DFT results

At the HSE level, the (010) surface of BaMo2F8 [Immm] (12.5 Å film) (remark: not the ground state) shows a theoretical band gap of 3.3 eV.
According to r²SCAN, a neutral S vacancy defect (VS) (site 4 of 7) in Cd$_{3}$Zn$_{4}$S$_{7}$ [Cm] (simulation box of 28 atoms) has a mean outward shift of the defect site's first shell of neighbours of -0.281 Å and a largest shift of a host atom of 0.677 Å.
At the HSE level, Cs$_{2}$PdSeTe [Imm2] shows a theoretical widest gap near the Fermi level of 1.657 eV and a theoretical gap between filled and empty levels of 1.657 eV.
At the r²SCAN level, the (1 1 0) face of Ti$_{3}$Fe$_{2}$Pd [P4/mmm] (4.1 Å thick layer) shows a theoretical band gap of 0.0 eV.
At the r²SCAN level, Ir$_{2}$CoGe$_{4}$ [C2/m] shows a density of states within about 0.2 eV of the Fermi level of 0.428 states/eV per atom.
According to r2SCAN-L, Sr$_{3}$PtAlIn$_{2}$Sn$_{2}$ [Amm2] has a volume of 27 Å³/atom.
According to GGA-PBEsol, a Ge atom occupying an In lattice site (GeIn) in HfIn$_{2}$ [P4/mmm] (on 1 of 16 sublattice sites) has a substitution energy of -0.3 eV.
At the HSE03 level, the (010) surface of Cs2PbSn2Te4 [C2/m] (4.4 Å film) shows a theoretical smallest direct gap of 1.271 eV.
At the HSE level, the (110) surface of PbCO2Cl [C2/m] (8.3 Å film) shows a surface energy of 0.1 J/m2.
According to GGA-PBEsol, the (0 1 0) face of La$_{3}$Pd$_{2}$Sn$_{4}$ [C2/m] (7.0 Å thick layer) has a surface energy of 1.1 J/m2.
At the GGA-PBEsol level, Sr$_{3}$In$_{4}$Ga$_{2}$ [C2/m] (remark: without LO-TO splitting) shows a top optical phonon of 177 cm-1.
According to PET-MAD-S 1.6 (machine-learned potential), HfZr3GaSi [C2] has a transverse speed of sound in a polycrystal of 2.939 km/s and an elastic Debye temperature of 357.8 K.
According to optB88-vdW, PtTe [R$\bar{3}$m] has a density of states within about 0.4 eV of the Fermi level of 0.461 states/eV per atom.
According to r²SCAN, B27-titanium monoboride has a lattice constant a of 6.103 Å, a lattice constant b of 3.047 Å and a lattice constant c of 4.557 Å. Experiment gives TiB (Pnma) a = 6.12, b = 3.06, c = 4.56 Å (diffraction, on the paper's own axes).
According to MS1, the (110) surface of Ca5S4Se [C2/m] (7.6 Å film) has an electron affinity of 2.1 eV.
According to r²SCAN, a neutral Ti vacancy in NaTi2O4 [Fd-3m] (28-atom cell) has a mean outward shift of the defect site's first shell of neighbours of 0.260 Å and a largest shift of a host atom of 0.411 Å.
At the mBEEF level, a neutral Na vacancy defect (VNa) in sodium gadolinium sulfide [R$\bar{3}$m] (simulation box of 28 atoms) shows a net spin moment of the cell of 48 μB and a largest spin moment on one atom of 6.839 μB.
According to r2SCAN+rVV10, the (1 1 0) face of silicon [C2/m] (hydrogen-terminated film, 10.8 Å thick) has an ionization energy of 5.5 eV.
At the GGA-PBEsol level, the (0 0 1) face of CaMgGe [Pnma] (8.3 Å thick layer) shows an ionization energy of 2.7 eV.
According to DSH, CaBi$_{2}$O$_{6}$ [P$\bar{3}$1m] has a theoretical widest gap near the Fermi level of 3.807 eV and a theoretical gap between filled and empty levels of 3.807 eV.
At the rev-vdW-DF2 level, a sheet of TlCdFBr2 [P21/m] (1 layer) shows an ionization energy of 6.8 eV.
According to r²SCAN, BaPdNiGa [R3m] has a volume of 22 Å³/atom.
At the PET-OMat-S (machine-learned potential) level, a Cu atom occupying an Ir lattice site (CuIr) in Mo$_{2}$Ir$_{3}$Rh$_{3}$ [P$\bar{6}$m2] (on 1 of 9 sublattice sites) shows a substitution energy of 1.0 eV.
According to GGA-PBEsol, Cs3BAs2 [C2/c] has a volume of 38 Å³/atom.